Computed values

Cs4Pt2S2TeSe (Cm) by DFT-PBEsol => volume per atom 31.1 A^3/atom
Al3GaN4 (P-4m2) by DFT-PBEsol => volume per atom 10.7 A^3/atom
Ti2Cr2CN (Imma) by DFT-HSE06 => volume per atom 10.3 A^3/atom
strontium dioxide (SrO2) (Immm), at 5 GPa by optB88-vdW => volume per atom 14.6 A^3/atom; vs measured: SrO2 (I4/mmm) at ambient pressure: volume 13.76 Å³/atom (diffraction)